Calculated properties

MoW5 (space group P-3m1), on the lattice of Ta5Mo by r²SCAN → average distance from each atom to its closest neighbor 2.834 Å, average distance from the W site to its first coordination shell 3.002 Å
zinc-blende BN, +1.2% uniaxial strain along [111] by DFT-LDA → calculated minimum direct band gap 8.544 eV [expt.: BN (hexagonal (layered), P63/mmc): smallest direct gap 6.42 eV (film, 300 K, photocurrent excitation spectroscopy)]